With PET-OMat-S+D3(BJ) (machine-learned potential), we obtain for BiSbSeTe2 [#160] a volume of 30.6 Å^3/atom.

With DFT-PBEsol, we obtain for Sn (tin) [#194] a volume of 34.8 Å^3/atom. In experiments on Sn (I41/amd), the volume is 27.05 Å³/atom (diffraction).

Calculations on cubic strontium titanate [#221] with PET-MAD-S 1.6 (machine-learned potential) yield a volume of 11.9 Å^3/atom. In the lab, it shows a volume of 11.91 Å³/atom (diffraction).

With DFT-PBE, we obtain for InGa4AlN6 [#8] (biaxially strained by +2% in the (010) plane) a volume of 12.8 Å^3/atom.

Calculations on Zn4S2SeTe [#25] (biaxially strained by -2% in the (010) plane) with TPSS yield a volume of 22.1 Å^3/atom.

Calculations on Pt2Pd2GeSi3 [#6] (biaxially strained by -1.5% in the (001) plane) with PET-OMAD-S (machine-learned potential) yield a volume of 14.8 Å^3/atom.

Calculations on AlB5P6 [#38] with r2SCAN+rVV10 yield a volume of 17.4 Å^3/atom.

With DFT-PBEsol, we obtain for HfNb2TiO8 [#35] (under uniaxial strain of -1.5% in the [001] direction) a volume of 11.5 Å^3/atom.